Computed values

Compound	Symmetry	Case	Method	Volume [Å³ per atom]	experimental value
Cu2SnS3	Imm2	-	HSE03	20	Cu2SnS3 (Cc): volume 20.06 Å³/atom (293 K, diffraction)
Sc2PBi	P6_3/mmc	under 1.5 GPa	vdW-DF-cx	22	-
InAuO2	P6_3/mmc	-	SevenNet-0 (machine-learned potential)	15	-
Al3SnCu2	Fmm2	-	optB86b-vdW	16	-
IrAgCu2	P4/mmm	at 5 GPa	HISS	13	-
AuZn	I4_1/amd	-	WC	16	AuZn (Pm-3m): volume 16.23 Å³/atom (diffraction)
ordered Mg0.5Zn0.5Hf	P4mm	-	vdW-DF2	21	-
Au4SiP	R-3m	-	r2SCAN	18	-
CdZn2Se3	P31m	-	r2SCAN	25	-
ordered Cs0.5K0.5NaS	P4mm	-	r2SCAN	28	-
ordered In0.4Ga0.6Sb	Imm2	-	r2SCAN	31	-
Ag4HfTe3S	Cm	-	r2SCAN+rVV10+SOC	28	-
RbCdInBr6	P312	-	PBEsol	36	-
Y2PtAg	Fm-3m	-	PET-OMAD-S (machine-learned potential)	21	-
CsRbTlInTe2	Pm	-	GAM	49	-
Ac4N2SeO2	C2/m	-	r2SCAN	25	-